formula	space group	case	experiment	method	result
silver chromium disulfide	R3m, #160	-	ordered moment 2.66 μB (for Cr, 1.5 K, neutron powder diffraction)	DFT-PBEsol	direction-averaged hole mass m$_{h}$ (harmonic mean) 0.741 m_0; highest spin magnetic moment among all atomic sites 2.831 μB
SrIn$_{2}$P$_{2}$	P6$_{3}$/mmc, #194	uniaxial [0001] strain of +3%	-	SCAN	direction-averaged hole mass m$_{h}$ (harmonic mean) 0.155 m_0